Task: estimate the DFT (PBEsol) result for Mn2FeTe3 [R-3c, No. 167] (+3% biaxial strain in the (0001) plane, other dimensions held) (remark: doubtful).
Answer: net magnetic moment μ 1.49 μB/atom

Q: What does HSEsol give for Mn2AsCl [P4mm, No. 99]?
A: The net magnetic moment μ is 0.00 μB/atom.

Task: estimate the DFT (PBE) result for Co3Pd2Ni2 [R3m, No. 160].
Answer: net magnetic moment μ 1.03 μB/atom

Q: What does DFT (r2SCAN) give for Ba5Cr2BiO10 [I4/mmm, No. 139]?
A: The net magnetic moment μ is 0.28 μB/atom.

Q: What does DFT (PBE) give for NiSbP [P213, No. 198]?
A: The net magnetic moment μ is 0.00 μB/atom.

Q: What does vdW-DF-C09 give for Bi2RuGaO6 [P4/mmm, No. 123] (at 8 GPa)?
A: The net magnetic moment μ is 0.07 μB/atom.

Q: What does DFT (PBEsol) give for CuFeRh2F12 [P-1, No. 2]?
A: The net magnetic moment μ is 0.44 μB/atom.

Task: estimate the DFT (PBE) result for CdFe2O4 [I41/amd, No. 141] (-2% biaxial strain in the (001) plane).
Answer: net magnetic moment μ 0.00 μB/atom

Q: What does DFT (PBE) give for Ca3Co8Sb4 [Fm-3m, No. 225]?
A: The net magnetic moment μ is 0.52 μB/atom.

Q: What does DFT (LDA) give for MnB4 [Pnnm, No. 58] (spins ferromagnetic)?
A: The net magnetic moment μ is 0.08 μB/atom.

Q: What does hybrid DFT (HSE06) give for Sn2SbVO6 [Pmm2, No. 25] (on the lattice of Sn2SbNbO6)?
A: The net magnetic moment μ is 0.08 μB/atom.

Q: What does AM05 give for TaVSe5 [P2/m, No. 10]?
A: The net magnetic moment μ is 0.08 μB/atom.

Q: What does DFT (PBE) give for AgFeMnO4 [Imma, No. 74] (remark: not the ground state)?
A: The net magnetic moment μ is 1.02 μB/atom.

Task: estimate the DFT (PBEsol) result for FeNi3 [Pm-3m, No. 221] (on the lattice of FePd3).
Answer: net magnetic moment μ 1.30 μB/atom
Measurements on unstrained FeNi3 (alloy, Fm-3m) find a saturation moment per atom of 1.226 μB (2 K, SQUID).

Task: estimate the HSEsol result for NaMnVF6 [P42nm, No. 102] (+0.5% biaxial strain in the (001) plane).
Answer: net magnetic moment μ 0.78 μB/atom

Task: estimate the r2SCAN+rVV10 result for Ni2AuAg [C2/m, No. 12] (spins alternating (100) planes).
Answer: net magnetic moment μ 0.00 μB/atom

Task: estimate the TPSS result for InMnO3 [P63/mmc, No. 194] (remark: not the ground state).
Answer: net magnetic moment μ 0.78 μB/atom

Q: What does DFT (PBE) give for FeCoPtNi [Pmm2, No. 25] (+0.8% uniaxial strain along [010])?
A: The net magnetic moment μ is 1.37 μB/atom.
In experiments on unstrained FeCoPtNi (alloy, Fm-3m), the saturation moment per atom is 1.452 μB (50 K, isothermal magnetization).

Task: estimate the DFT (PBEsol) result for Fe5Mo3 [Im-3m].
Answer: net magnetic moment μ 1.21 μB/atom

Q: What does DFT (PBE) give for YCo5 [P6/mmm]?
A: The net magnetic moment μ is 1.16 μB/atom.
Experiment gives it a saturation moment per atom of 1.402 μB (CaCu5 type hexagonal, single crystal, 4 K, SQUID magnetometry).

Q: What does DFT (PBE) give for SrPbRu2O6 [I-42m, No. 121] (+1% biaxial strain in the (001) plane)?
A: The net magnetic moment μ is 0.35 μB/atom.

Q: What does DFT (r2SCAN) give for Mg2Fe2OF6 [Fd-3m, No. 227]?
A: The net magnetic moment μ is 0.00 μB/atom.

Q: What does PBE+D3(BJ) give for VSnSe4 [P-3m1, No. 164]?
A: The net magnetic moment μ is 0.18 μB/atom.

Q: What does DFT (PBEsol) give for NbTi3O8 [C222, No. 21] (+1% biaxial strain in the (001) plane)?
A: The net magnetic moment μ is 0.00 μB/atom.